Computed values

BaSrAu4Al2Sn2 (Imma) by r2SCAN meta-GGA => V/N 23.8 A^3/atom
RhNiGe (F-43m) by r2SCAN meta-GGA => V/N 14.3 A^3/atom
monoclinic Li$_{6}$Ba$_{4}$TaNbN$_{8}$ (C2) by r2SCAN meta-GGA => V/N 15.4 A^3/atom
half-Heusler HfRhAs (F$\bar{4}$3m) by r2SCAN meta-GGA => V/N 18.4 A^3/atom
PdTl2F6 (Fm-3m) by DFT (PBEsol) => V/N 17.2 A^3/atom
monoclinic Sc$_{3}$InGa$_{2}$Al$_{4}$N$_{10}$ (C2) by PET-MAD-S 1.6 (machine-learned potential) => V/N 12.2 A^3/atom
Hf2N (P-3m1) by r2SCAN meta-GGA => V/N 15.5 A^3/atom
cubic Fr$_{2}$Se (Fm$\bar{3}$m) by r2SCAN meta-GGA => V/N 53.0 A^3/atom
cubic Sr$_{6}$N$_{2}$BiSb (Fm$\bar{3}$m) by PET-MAD-S 1.6 (machine-learned potential) => V/N 28.1 A^3/atom
hexagonal Nb$_{4}$AuAlC$_{2}$ (P$\bar{6}$m2) by PET-OMat-S (machine-learned potential) => V/N 15.1 A^3/atom
Se3S5 (P1) by rev-vdW-DF2 => V/N 25.8 A^3/atom
rock-salt YN by r2SCAN meta-GGA => V/N 14.7 A^3/atom; vs experimental value: volume = 14.50 Å³/atom (diffraction)